We ran GGA-PBE on orthorhombic hafnium germanate (HfGeO4) (Pnc2, No. 30) and found that its lowest zone-center optical phonon frequency (negative if imaginary) is 94.08 cm^-1, its average high-frequency dielectric constant is 4.774 and its mean long-wavelength refractive index is 2.185. We ran LDA on a 2D form of Hg1 S2 Sn1 and found that its calculated band gap is 0.41 eV. We ran PET-OMat-S (machine-learned potential) on tetragonal Cd1 Mg2 O4 Zn1 (P-4m2, No. 115) (-2% uniaxial deformation along [110]) and found that its strain energy is 0.897 meV atom⁻¹ and its uniaxial stress (+ tensile, − compressive) is -1.073 GPa. When tetragonal Br1 Cl1 Ti1 (P4/nmm, No. 129) is calculated with GGA-PBE, the volume is 22.6 Å³ per atom. We ran GGA-PBE on trigonal Mg3 S1 Se1 Te1 (P3m1, No. 156) (external pressure of 2 GPa) and found that its volume is 26.7 Å³ per atom. We ran GGA-PBEsol on monoclinic Ge2 O6 Sn1 (C2, No. 5) and found that its volume is 14.7 Å³ per atom. When trigonal Cl3 Cs2 Na1 (P-3m1, No. 164) is calculated with PET-MAD-S 1.6 (machine-learned potential), the volume is 34.4 Å³ per atom. We ran PBE+D3(BJ) on trigonal Re2 S1 Se3 (P3m1, No. 156) and found that its E_f is -0.17 eV/atom. When tetragonal Ag1 La1 O7 Ta2 (I-4m2, No. 119) (-3% uniaxial deformation along [110]) is calculated with GGA-PBEsol, the cell length a is 3.840 angstrom, the c is 21.47 angstrom, the density ρ is 7.566 g/cm³, the mean nearest-neighbor separation is 2.029 angstrom, the shortest center-to-vertex distance in the Ag coordination polyhedron is 2.313 angstrom and the maximum distance from Ag to its first-shell neighbors is 2.313 angstrom. When CoCuSn8 (C222) is calculated with SevenNet-l3i5 (machine-learned potential), the volume is 23.7 Å³ per atom. We ran rSCAN on rhombohedral Bi2 Ge1 Sn1 Te5 (R3m, No. 160) (remark: doubtful: it includes the strain energy of another functional's geometry) and found that its E_f is -0.19 eV/atom. When L12 Pt3Pb (Pm-3m) is calculated with optB88-vdW, the electronic density of states near the Fermi level (within about 0.2 eV) is 0.290 states/eV per atom, the Fermi velocity averaged over the Fermi surface is 2.912 10⁵ m/s, the arithmetic mean of the Voigt and Reuss shear moduli is 45.65 GPa, the VRH Young's modulus is 126.1 GPa, the elastic tensor component C11 is 215.3 GPa and the elastic tensor component C12 is 156.3 GPa. When MoPb2 (P6222) is calculated with LDA, the volume is 21.4 Å³ per atom. When monoclinic Ge1 Ni2 Si1 (P2_1/m, No. 11) (external pressure of 2 GPa) is calculated with GGA-PBE, the DOS at EF is 0.262 states/eV per atom. When monoclinic Pb6 Se1 Te5 (C2/m, No. 12) (under biaxial strain of +2.4% in the (100) plane) is calculated with GLLB-SC, the electron effective mass is 0.17 mₑ. We ran GGA-PBEsol on a 2D form of Cl1 Sc1 Te1 (εxx = +2%, other strain components zero, x ∥ shortest lattice vector) and found that its direction-averaged hole mass mh (harmonic mean) is 1.518 mₑ, its strain energy is 0.504 meV atom⁻¹ and its uniaxial stress as force per unit width (positive for tension) is 0.251 N/m. When monoclinic Au1 Bi2 Cu1 Sn6 (C2, No. 5) is calculated with r²SCAN+rVV10, the volume is 25.4 Å³ per atom. We ran PET-OMat-S+D3(BJ) (machine-learned potential) on β-Ga2O3 (C2/m) (+2% uniaxial strain along [010], other dimensions held) and found that its strain energy is 4.239 meV atom⁻¹ and its uniaxial stress (+ tensile, − compressive) is 6.118 GPa. Experimentally, GaN (P63mc) at ambient pressure has a volume of 11.52 Å³/atom (diffraction). When rock-salt GaN (Fm-3m) (at 10 GPa) is calculated with GGA-PBEsol, the volume is 9.0 Å³ per atom. As measured, unstrained CaSO4 (Cmcm) has a highest zone-centre phonon of 1160 cm⁻¹ (Raman). We ran GGA-PBEsol on anhydrite (calcium sulphate) (under biaxial strain of -1.6% in the (001) plane) (remark: without LO-TO splitting) and found that its maximum zone-center phonon frequency (no LO-TO splitting) is 1117 cm^-1. We ran GGA-PBEsol on W3MoO12 (Pmm2) (remark: without LO-TO splitting) and found that its maximum zone-center phonon frequency (no LO-TO splitting) is 1027 cm^-1. We ran MACE-MPA-0 (machine-learned potential) on cubic As2 Pt3 Se2 (I2_13, No. 199) and found that its volume is 19.3 Å³ per atom. In experiments on MoN (P63mc), the volume is 10.01 Å³/atom (diffraction). We ran r²SCAN+D3(BJ) on MoN (F-43m) and found that its volume is 12.3 Å³ per atom. When trigonal Cd1 O2 Zn1 (P3m1, No. 156) is calculated with revPBE+D3, the calculated minimum direct band gap is 0.206 eV.